First-principles data

## SrO<sub>2</sub> [Cmcm, orthorhombic]
DFT (PBEsol) results
volume: 17.1 Å³ per atom
experiment: SrO2 (I4/mmm): volume 13.76 Å³/atom (diffraction)

## Nb<sub>2</sub>WMoS<sub>8</sub> [Cm, monoclinic]
DFT-LDA results
volume: 17.6 Å³ per atom

## Sc<sub>4</sub>AlN<sub>5</sub> [Immm, orthorhombic], +3% equibiaxial strain in (001)
WC results
volume: 11.2 Å³ per atom

## In<sub>4</sub>Se<sub>3</sub> [Pnnm, orthorhombic], +3.6% equibiaxial strain in (001)
DFT (PBEsol) results
volume: 28.3 Å³ per atom

## Sb [Cmce, orthorhombic]
DFT-LDA results
volume: 29.3 Å³ per atom
experiment: Sb (R-3m): volume 30.14 Å³/atom (diffraction)

## MnCoPt<sub>4</sub>Al<sub>2</sub> [R-3m, rhombohedral]
DFT (PBEsol) results
volume: 14.0 Å³ per atom

## GaSn<sub>11</sub> [Cm, monoclinic]
DFT (PBEsol) results
volume: 26.1 Å³ per atom

## Pt<sub>4</sub>GeSi<sub>3</sub> [Pm, monoclinic], +0.5% uniaxial deformation along [010]
PET-MAD-S 1.6 (machine-learned potential) results
volume: 15.5 Å³ per atom

## AgNbO<sub>3</sub> [Pm-3m, cubic]
r2SCAN meta-GGA results
volume: 12.8 Å³ per atom
experiment: AgNbO3 (Pbcm): volume 12.15 Å³/atom (292 K, diffraction)

## Hg<sub>2</sub>O [Pn-3m, cubic]
DFT (PBE) results
volume: 24.4 Å³ per atom

## CaHfNi<sub>2</sub>C<sub>2</sub> [P-4m2, tetragonal], -1% equibiaxial strain in (001)
DFT-LDA results
volume: 13.4 Å³ per atom

## Al2In2BiAs2Sb [Pmm2], -1% uniaxial strain along [010]
r2SCAN meta-GGA results
volume: 29.3 Å³ per atom